compound; symmetry; functional; cell volume per atom [Å³/atom]; measured
Cs2RbGdCl6; Fm-3m; r²SCAN; 37.9; -
half-Heusler TiNiPb; F-43m; r²SCAN; 18.0; -
ZnMn2As4; Fd-3m; r²SCAN; 19.6; -
tricarbon dioxide (C3O2); Cmc21; r2SCAN+rVV10; 10.4; -
MnSnF6; R-3; r2SCAN+U; 14.4; volume = 14.93 Å³/atom (diffraction)
AgCd2InSe4; Pmn21; r2SCAN+rVV10; 28.0; -
Mn4RbAs3; P4/mmm; r2SCAN+rVV10; 22.2; -
NiCo4La; Cmmm; r²SCAN; 14.7; -
Fe2AgOF5; Pmma; r2SCAN+U; 13.2; -
NaTl4O2I; C2/c; r2SCAN+rVV10; 26.4; -
Rb2NiPdF6; Pmma; r2SCAN+U; 14.7; -
Fe5Mn2O12; R-3; r2SCAN+U; 9.9; -